Calculated properties

Calculations on BaSrFe2Rh2P4 [C222] with DFT (PBEsol) yield a bulk modulus B_0 of 99 GPa.
Calculations on NiAuSn3 [P21/c] with SevenNet-0 (machine-learned potential) yield a bulk modulus B_0 of 66 GPa.
With MACE-MPA-0 (machine-learned potential), we obtain for SrMgZn [P-6m2] a bulk modulus B_0 of 25 GPa.
Calculations on Au2Ni3Sn2 [R-3m] with MACE-MPA-0 (machine-learned potential) yield a bulk modulus B_0 of 126 GPa.
Calculations on InGaAl4P2As4 [C2/m] with MACE-MPA-0 (machine-learned potential) yield a bulk modulus B_0 of 84 GPa.
With PET-OMat-S (machine-learned potential), we obtain for ordered PbSnSe0.5Te1.5 [R3m] a bulk modulus B_0 of 28 GPa.
Calculations on MgHgZn4Te6 [P3m1] with DFT (PBEsol) yield a bulk modulus B_0 of 45 GPa.
With DFT (PBEsol), we obtain for Ba3Ag7In2 [R-3m] a bulk modulus B_0 of 51 GPa.
Calculations on BiGaSnTe [R3m] with rVV10 yield a bulk modulus B_0 of 26 GPa.
With HSE06 hybrid DFT, we obtain for AlN [F-43m] a bulk modulus B_0 of 212 GPa. In experiments on AlN (hexagonal, P63mc), the bulk modulus is 207.9 GPa.
Calculations on ScAuGa [P-62m] with HSE06 hybrid DFT yield a bulk modulus B_0 of 114 GPa.
With HSE06 hybrid DFT, we obtain for Hf2WCr3 [R-3m] a bulk modulus B_0 of 216 GPa.
Calculations on Rb3Lu2ScPo6 [C2/m] with DFT (PBEsol) (remark: doubtful: it relaxed to a cell whose proportions differ from the given one's by over 8%) yield a bulk modulus B_0 of 28 GPa.
Calculations on WRh3 [Pmmn] with DFT (PBEsol) yield a bulk modulus B_0 of 318 GPa.
With DFT (PBEsol), we obtain for Au2AgZn [P4/mmm] a bulk modulus B_0 of 143 GPa.
Calculations on RhPt2Zn4 [I4/mmm] with PET-OMAD-S (machine-learned potential) (remark: doubtful: it relaxed to a cell whose proportions differ from the given one's by over 8%) yield a bulk modulus B_0 of 155 GPa.
Calculations on La8P4S3 [C2/m] with r2SCAN meta-GGA yield a bulk modulus B_0 of 70 GPa.
Calculations on Cr2Co3Ir3 [Fmmm] with r2SCAN meta-GGA (remark: doubtful) yield a bulk modulus B_0 of 231 GPa.
Calculations on ordered CaAs1.75P0.25 [Cm] with MACE-MPA-0 (machine-learned potential) yield a bulk modulus B_0 of 48 GPa.
With PET-OMat-S (machine-learned potential), we obtain for CsK3Na4Se2Te2 [I4mm] a bulk modulus B_0 of 17 GPa.
With DFT (PBEsol), we obtain for Ti3VMoC5 [Cm] a bulk modulus B_0 of 301 GPa.
With r2SCAN meta-GGA, we obtain for ordered Hf2Mo0.5W0.5Si2 [P4/m] a bulk modulus B_0 of 187 GPa.
Calculations on K2SrCdBi2 [P-4m2] with DFT (PBEsol) yield a bulk modulus B_0 of 19 GPa.
With PET-OMAD-S (machine-learned potential), we obtain for ordered Sn0.8Ge0.2Te [I4] a bulk modulus B_0 of 38 GPa. As measured, Sn0.8Ge0.2Te (alloy, Fm-3m) has a bulk modulus of 36.89 GPa (diamond-anvil synchrotron X-ray diffraction at room temperature).